PBE run on LiMnF₃ (No. 161) finished: maximum magnetic moment on an individual atom = 4.14 μB, magnetic polarization J = 0.00 T, energy gain of the FM state over the most stable alternative spin configuration = -44 meV per magnetic atom
r2SCAN+U run on FeF₃ (No. 62) finished: maximum magnetic moment on an individual atom = 4.08 μB, magnetic polarization J = 0.00 T, energy gain of the FM state over the most stable alternative spin configuration = -141 meV per magnetic atom [measured: FeF3 (R-3c): saturation magnetisation = 0.004 T (300 K); FeF3 (pyrochlore, Fd-3m): ordered moment = 3.32 μB (for Fe, neutron diffraction)]
r2SCAN run on FeCoP (F-43m) finished: maximum magnetic moment on an individual atom = 1.73 μB, magnetic polarization J = 0.00 T, absolute DOS spin polarization at EF = 0.0 %, energy gain of the FM state over the most stable alternative spin configuration = -14 meV per magnetic atom
PBE run on HfVF6 (Fm-3m) finished: maximum magnetic moment on an individual atom = 2.21 μB, magnetic polarization J = 0.00 T, energy gain of the FM state over the most stable alternative spin configuration = -7 meV per magnetic atom
r2SCAN+rVV10 run on RbCr2NTe2 (Pmm2) finished: maximum magnetic moment on an individual atom = 2.54 μB, magnetic polarization J = 0.00 T, energy gain of the FM state over the most stable alternative spin configuration = -40 meV per magnetic atom
r2SCAN run on Sr2CoO4 (I4/mmm) (remark: the magnetic order is undecided) finished: maximum magnetic moment on an individual atom = 1.69 μB, magnetic polarization J = 0.26 T, absolute DOS spin polarization at EF = 66 %, energy gain of the FM state over the most stable alternative spin configuration = 0.0 meV per magnetic atom
r2SCAN run on Nb2V4ZnAl (R-3m) finished: maximum magnetic moment on an individual atom = 2.03 μB, magnetic polarization J = 0.00 T, absolute DOS spin polarization at EF = 0.0 %
r2SCAN+U run on La2NiWO6 (P-1) finished: maximum magnetic moment on an individual atom = 1.68 μB, magnetic polarization J = 0.00 T, energy gain of the FM state over the most stable alternative spin configuration = -16 meV per magnetic atom
r2SCAN run on ScZrFe₄ (No. 216) finished: maximum magnetic moment on an individual atom = 2.51 μB, magnetic polarization J = 0.92 T, absolute DOS spin polarization at EF = 19 %, energy gain of the FM state over the most stable alternative spin configuration = 177 meV per magnetic atom
r2SCAN+U run on Sr₂CrWO₆ (No. 14) finished: maximum magnetic moment on an individual atom = 2.31 μB, magnetic polarization J = 0.19 T, energy gain of the FM state over the most stable alternative spin configuration = -89 meV per magnetic atom
r2SCAN run on CaUAs2 (R-3m) finished: maximum magnetic moment on an individual atom = 2.15 μB, magnetic polarization J = 0.00 T, energy gain of the FM state over the most stable alternative spin configuration = -36 meV per magnetic atom
PBE run on CeYBi (I4/mmm) finished: maximum magnetic moment on an individual atom = 0.50 μB, magnetic polarization J = 0.00 T, absolute DOS spin polarization at EF = 0.0 %, energy gain of the FM state over the most stable alternative spin configuration = -1 meV per magnetic atom
r2SCAN+U run on Rb₃K₂Mn₃F₁₂ (No. 3) finished: maximum magnetic moment on an individual atom = 4.23 μB, magnetic polarization J = 0.14 T, energy gain of the FM state over the most stable alternative spin configuration = -25 meV per magnetic atom
PBE run on Fe₃B (No. 63) finished: maximum magnetic moment on an individual atom = 2.28 μB, magnetic polarization J = 1.77 T, absolute DOS spin polarization at EF = 25 %, energy gain of the FM state over the most stable alternative spin configuration = 39 meV per magnetic atom [measured: Fe3B (phase not stated): saturation magnetisation = 1.6 T (298 K)]
r2SCAN run on ThMnCo₄ (No. 186) finished: maximum magnetic moment on an individual atom = 3.95 μB, magnetic polarization J = 1.31 T, absolute DOS spin polarization at EF = 38 %, energy gain of the FM state over the most stable alternative spin configuration = 66 meV per magnetic atom
r2SCAN run on Y2Mo2O7 (Fd-3m) finished: maximum magnetic moment on an individual atom = 1.14 μB, magnetic polarization J = 0.34 T, absolute DOS spin polarization at EF = 100 %
r2SCAN+U run on CsV₂F₇ (No. 13) (remark: the magnetic order is undecided) finished: maximum magnetic moment on an individual atom = 1.51 μB, magnetic polarization J = 0.30 T, energy gain of the FM state over the most stable alternative spin configuration = 0.0 meV per magnetic atom
r2SCAN+U+rVV10 run on Cs3W2Cl9 (R3m) finished: maximum magnetic moment on an individual atom = 1.78 μB, magnetic polarization J = 0.00 T, energy gain of the FM state over the most stable alternative spin configuration = -104 meV per magnetic atom
r2SCAN run on Hf₄CoZn₃ (No. 229) finished: maximum magnetic moment on an individual atom = 1.72 μB, magnetic polarization J = 0.00 T, absolute DOS spin polarization at EF = 0.0 %, energy gain of the FM state over the most stable alternative spin configuration = -39 meV per magnetic atom
r2SCAN run on Cu₂ScF₇ (No. 139) finished: maximum magnetic moment on an individual atom = 0.73 μB, magnetic polarization J = 0.00 T, energy gain of the FM state over the most stable alternative spin configuration = -22 meV per magnetic atom
r2SCAN run on Co2V3O5(OH)3 (R3) finished: maximum magnetic moment on an individual atom = 2.37 μB, magnetic polarization J = 0.00 T, energy gain of the FM state over the most stable alternative spin configuration = -94 meV per magnetic atom
r2SCAN run on UNF (No. 129) finished: maximum magnetic moment on an individual atom = 1.65 μB, magnetic polarization J = 0.00 T, energy gain of the FM state over the most stable alternative spin configuration = -2 meV per magnetic atom
r2SCAN run on CaNiSi₂O₆ clinopyroxene finished: maximum magnetic moment on an individual atom = 1.69 μB, magnetic polarization J = 0.00 T, energy gain of the FM state over the most stable alternative spin configuration = -3 meV per magnetic atom
r2SCAN run on Os₂CoGe (No. 140) finished: maximum magnetic moment on an individual atom = 1.67 μB, magnetic polarization J = 0.00 T, absolute DOS spin polarization at EF = 0.0 %, energy gain of the FM state over the most stable alternative spin configuration = -15 meV per magnetic atom
PBE run on thortveitite-type Mn2P2O7 (C2/m) finished: maximum magnetic moment on an individual atom = 4.15 μB, magnetic polarization J = 0.00 T, energy gain of the FM state over the most stable alternative spin configuration = -15 meV per magnetic atom
r2SCAN+U run on FeP₂O₇ (No. 5) finished: maximum magnetic moment on an individual atom = 4.01 μB, magnetic polarization J = 0.00 T
r2SCAN run on FeS (No. 160) finished: maximum magnetic moment on an individual atom = 3.29 μB, magnetic polarization J = 0.00 T, absolute DOS spin polarization at EF = 0.0 %, energy gain of the FM state over the most stable alternative spin configuration = -153.3 meV per magnetic atom [measured: FeS (hexagonal): ordered moment = 4 μB (for Fe, neutron diffraction)]
r2SCAN+rVV10 run on Li2MnBr6 (R-3) finished: maximum magnetic moment on an individual atom = 3.18 μB, magnetic polarization J = 0.16 T, energy gain of the FM state over the most stable alternative spin configuration = 3 meV per magnetic atom
r2SCAN run on double perovskite LiLa₂OsO₆ finished: maximum magnetic moment on an individual atom = 1.33 μB, magnetic polarization J = 0.00 T, energy gain of the FM state over the most stable alternative spin configuration = -19 meV per magnetic atom [measured: ordered moment = 1.81 μB (for Os, at 3.5 K, by neutron diffraction, on a powder)]
r2SCAN+U run on MnO (No. 150) finished: maximum magnetic moment on an individual atom = 4.25 μB, magnetic polarization J = 0.00 T, energy gain of the FM state over the most stable alternative spin configuration = -214 meV per magnetic atom [measured: MnO (Fm-3m): ordered moment = 4.61 μB (for Mn, at 2 K, by neutron diffraction, on a powder)]
r2SCAN+U run on Ba₃La₂Fe₃O₁₂ (No. 1) finished: maximum magnetic moment on an individual atom = 3.72 μB, magnetic polarization J = 0.51 T
r2SCAN+rVV10 run on NaRuO₃ (No. 12) finished: maximum magnetic moment on an individual atom = 1.37 μB, magnetic polarization J = 0.00 T